DFT results

## C$_{9}$H$_{5}$N (space group P$\bar{1}$, #2), +1.5% biaxial strain in the (001) plane
vdW-DF-cx results
mean electron mass: 2.25 electron masses

## Sc$_{3}$InAlN$_{5}$ (space group R3m, #160), at 2 GPa
rev-vdW-DF2 results
hole mass (harmonic mean over directions): 0.602 m_e

## B1 KCl
DFT (PBEsol) results
volume: 30 Å³ per atom
expt.: volume 31.08 Å³/atom (298 K, diffraction)

## HfZr$_{2}$PtAu$_{2}$Al$_{3}$ (space group Amm2, #38)
DFT (r2SCAN) results
energy of formation: -0.9 eV per atom

## U$_{2}$Ni$_{3}$Al (space group P6$_{3}$/mmc, #194), +1.6% uniaxial strain along [11-20]
SevenNet-0 (machine-learned potential) results
energy relative to the unstrained cell: -10.18 meV/atom
uniaxial stress, positive in tension: -3.652 GPa

## AlRu$_{7}$ (space group Fm$\bar{3}$m, #225)
DFT (r2SCAN) results
volume: 14 Å³ per atom

## In$_{4}$Al$_{2}$N$_{3}$Sb$_{3}$ (space group P3m1, #156), on the lattice of In4Al2N3As3
DFT (r2SCAN) results
calculated band gap: 0.0 eV

## Ag2Cr3TaS8 (space group R-3m), spins up-up-down
DFT (PBEsol) results
mean distance to the nearest neighbour: 2.395 Å

## C$_{16}$H$_{24}$I$_{4}$CuN$_{2}$ (space group C2, #5)
rVV10 results
remark: doubtful: the gap is so narrow that the bands may be inverted
mean electron mass: 5.60 electron masses

## Zr$_{5}$Ni$_{4}$Al (space group P4/m, #83), +0.8% uniaxial strain along [110]
DFT (r2SCAN) results
density of states within about 0.2 eV of the Fermi level: 0.615 states/eV per atom
energy relative to the unstrained cell: 0.416 meV/atom
uniaxial stress, positive in tension: 1.105 GPa

## Sr$_{2}$TaNO$_{3}$ (space group Immm, #71), at 2 GPa
hybrid DFT (HSE06) results
calculated smallest direct gap: 1.770 eV
hole mass (harmonic mean over directions): 0.365 m_e

## Cu$_{2}$InGaS$_{4}$ (space group I$\bar{4}$2m, #121), at 1.5 GPa
mBJ results
mean electron mass: 0.23 electron masses

## Cd4AsSe2I (space group Aem2)
DFT (PBEsol) results
energy of formation: -0.4 eV per atom

## Zn$_{4}$SSe$_{2}$Te (space group I$\bar{4}$2m, #121)
SCAN0 results
remark: doubtful: the cell isn't fully relaxed
calculated smallest direct gap: 3.344 eV

## C$_{10}$H$_{4}$Sb$_{2}$S$_{2}$ (space group P2$_{1}$/c, #14)
r2SCAN+D3(BJ) results
mean distance from the Sb site to its 2 nearest neighbours: 2.090 Å

## MnCo$_{4}$Al$_{5}$ (space group P4/mmm, #123)
PET-OMat-S (machine-learned potential) results
energy of formation: -0.5 eV per atom